| formula | symmetry | case | functional | result | measured |
|---|---|---|---|---|---|
| SnGeO2 | P4/nmm | +2% axial strain along [100] at fixed cross-section | OFR2 | calculated smallest direct gap 1.939 eV | - |
| BeZn3Te4 (beryllium zinc telluride) | R3m | - | DFT-HSE06 | calculated smallest direct gap 2.607 eV | - |
| Cu2InAlTe2Se2 | P1 | - | DFT (LDA) | calculated smallest direct gap 0.368 eV | - |
| Ba2MgS2Cl2 | I4/mmm | - | TPSSh | calculated smallest direct gap 3.731 eV | - |
| SrCa2NSb | P4/mmm | - | DFT (LDA) | calculated smallest direct gap 0.195 eV | - |
| KRb2Cu3P2 | R-3m | - | DFT-HSE06 | calculated smallest direct gap 2.087 eV; hole mass (harmonic mean over directions) 1.030 m_e | - |
| RbMg4Sb3 (rubidium magnesium antimonide) | P4/mmm | at 2 GPa | QSGW | calculated smallest direct gap 1.508 eV | - |
| 2H-MoTe2 | P63/mmc | +2.25% uniaxial strain along [1-100] | DFT-HSE06 | calculated smallest direct gap 1.316 eV | unstrained MoTe2 (P63/mmc): smallest direct gap 1.03 eV (room-temperature photoluminescence) |